Crystal & Symmetry & Case & Theory & Remark & Theoretical lowest direct band-gap energy E$_{dir}$ [eV] & experiment \\
\hline
rhombohedral RbGeI3 & R3m & +3% biaxial strain in the (10-10) plane & GW (G₀W₀@PBE) & - & 0.981 & - \\
Pb2ZrSnO6 & R3m & -2.25% uniaxial strain along [0001] & HSE06@PBE & - & 4.478 & - \\
rhombohedral B$_{2}$S$_{3}$ & R-3c & - & HSE06@PBE & - & 2.182 & - \\
tetragonal LiBiOS & P4/nmm & - & vdW-DF-cx & - & 1.450 & - \\
rhombohedral GeAs$_{2}$STe$_{3}$ & R3m & same cell size and shape as GeSb$_{2}$STe$_{3}$ & r²SCAN+rVV10 & doubtful: the gap is so narrow that the bands may be crossed or inverted & 0.077 & - \\
cubic titanium oxide TiO$_{2}$ & Fd-3m & (001) plane strained biaxially by +2.25% & HSE06 & - & 4.901 & unstrained TiO2 (anatase, I41/amd): smallest direct gap 3.5 eV \\
rocksalt InN & Fm-3m & - & HSE06 & - & 1.787 & InN (P63mc): band gap 0.7 eV (300 K, direct) \\
3C-GeC & - & ε$_{biax}$ = -2.25% in the (110) plane, all other strains zero & HSE06@PBE & - & 4.964 & - \\
monoclinic GeSi$_{5}$ & Cm & ε$_{biax}$ = +2.4% in the (001) plane, all other strains zero & GFN1-xTB (tight binding) & - & 0.506 & - \\
tetragonal cadmium mercury telluride CdHgTe$_{2}$ & P-4m2 & - & r2SCAN & - & 0.344 & - \\
HfO2 & P3121 & on the lattice of TiO2 & PBE & - & 4.783 & unstrained HfO2 (phase not stated): smallest direct gap 5.9 eV \\
cubic BAs & - & - & HSE06@PBE & - & 4.065 & smallest direct gap 4.12 eV (zinc blende, 300 K, spectroscopic ellipsometry) \\
trigonal scandium aluminum nitride Sc$_{2}$AlN$_{3}$ & P-3m1 & uniaxial [1-100] strain of +3%, laterally clamped & PBEsol & - & 1.734 & - \\
KO$_{3}$Cl phase II & R3m & - & GW (G₀W₀@PBE) & doubtful: the step to a band edge, which was taken from another method's bands, may not hold here & 8.587 & KO3Cl (P21/m): band gap 8.0 eV (reflection and photoemission yield spectra) \\
wurtzite AlN & - & - & GW (G₀W₀@LDA) & - & 6.045 & band gap 6.1 eV (wurtzite, 0 K) \\
orthorhombic indium aluminum phosphide InAl$_{2}$P$_{3}$ & Cmc2$_{1}$ & - & HSE06@PBE & - & 2.650 & - \\
rhombohedral Co$_{3}$LaB$_{4}$O$_{12}$ & R32 & (0001) plane strained biaxially by +3% & HSE06 & - & 3.673 & - \\
orthorhombic SnK$_{2}$Br$_{3}$I$_{3}$ & Fmm2 & - & HSEsol & - & 1.197 & - \\
orthorhombic Zn$_{3}$HgSe$_{2}$Te$_{2}$ & Pmm2 & uniaxial [100] strain of +1.5%, laterally clamped & PBE0@PBE & - & 1.922 & - \\
In$_{2}$Bi$_{2}$SeTe$_{5}$ & - & two-dimensional structure & HSE03 & - & 1.009 & - \\
orthorhombic scandium aluminum nitride Sc$_{3}$AlN$_{4}$ & Cmmm & +1% uniaxial strain parallel to [001] & HSE06 & - & 1.231 & - \\
tetragonal sodium silver oxide NaAgO & I4/mmm & - & PBEsol & - & 1.348 & - \\
Ba2YbSbO6 & Fm-3m & - & PBE0 & 4f levels left out & 5.669 & - \\
vacancy-ordered double perovskite SnK$_{2}$Br$_{6}$ & Fm-3m & - & r2SCAN & - & 1.613 & - \\